{"compound": "Al1 As1 In1 P1", "space_group": "No. 156", "system": "on the lattice of InGaPAs", "method": "GGA-PBE", "computed bandgap energy [eV]": 0.59}
{"compound": "CuO (copper oxide)", "space_group": "No. 131", "system": "+4.5% shear strain between [110] and [001]", "method": "MACE-MPA-0 (machine-learned potential)", "elastic strain energy [meV atom⁻¹]": 1.087, "shearing stress (τ) [GPa]": 0.680}
{"compound": "PbZn4S5 (lead zinc sulfide)", "space_group": "No. 160", "method": "GGA-PBEsol", "CBM effective mass [m_e]": 1.00}
{"compound": "KCdCl3 (potassium cadmium chloride)", "space_group": "No. 221", "method": "LAK", "volume [Å3/atom]": 28.6}
{"compound": "YScAlN3", "space_group": "P3m1", "method": "r²SCAN", "formation energy from the elements [eV atom⁻¹]": -1.73}
{"compound": "Mg2YVO6 (magnesium yttrium vanadium oxide)", "space_group": "No. 9", "method": "PBEsol0", "computed bandgap energy [eV]": 4.30, "experiment": "Mg2YVO6 (double perovskite): optical gap 2.9 eV"}
{"compound": "Y2Mn2AlSb", "space_group": "Amm2", "method": "GGA-PBEsol", "near-Fermi-level density of states (DOS, window half-width ≈ 0.2 eV) [states/eV per atom]": 1.251, "spin polarization near the Fermi level [%]": -28.54, "largest on-site spin moment [Bohr magnetons]": 2.792}
{"compound": "Bi2 Se1 Te2", "system": "freestanding sheet, +1.6% biaxial strain in its plane", "method": "GGA-PBEsol", "remark": "without LO-TO splitting", "highest optical phonon frequency at Γ [cm⁻¹]": 154}
{"compound": "ZnSnN2 (zinc tin nitride)", "space_group": "No. 166", "method": "MACE-MPA-0 (machine-learned potential)", "remark": "doubtful: the cell is unstable against strain in DFT", "C11 [GPa]": 276.5, "C12 [GPa]": 113.3, "C13 [GPa]": 72.09, "C33 [GPa]": 273.8, "C44 [GPa]": 1.72}
{"compound": "CdZnO2 (cadmium zinc oxide)", "space_group": "No. 160", "method": "GGA-PBE", "remark": "without LO-TO splitting", "highest optical phonon frequency at Γ [cm⁻¹]": 513}
{"compound": "CaCdHg6S8 (calcium cadmium mercury sulfide)", "space_group": "No. 111", "system": "at 4 GPa", "method": "GGA-PBE", "lattice parameter a [Å]": 5.887, "c-axis length [Å]": 11.81, "density [g/cm³]": 6.545, "average distance from each atom to its closest neighbor [Å]": 2.539, "distance from calcium to the closest atom in its first coordination shell [Å]": 2.653, "maximum first-shell Ca–neighbour separation r_max [Å]": 2.653}
{"compound": "B1 YN", "system": "-1.6% uniaxial strain along [110]", "method": "PET-OMat-S+D3(BJ) (machine-learned potential)", "volume [Å3/atom]": 14.2, "experiment": "unstrained YN (Fm-3m): volume 14.50 Å³/atom (diffraction)"}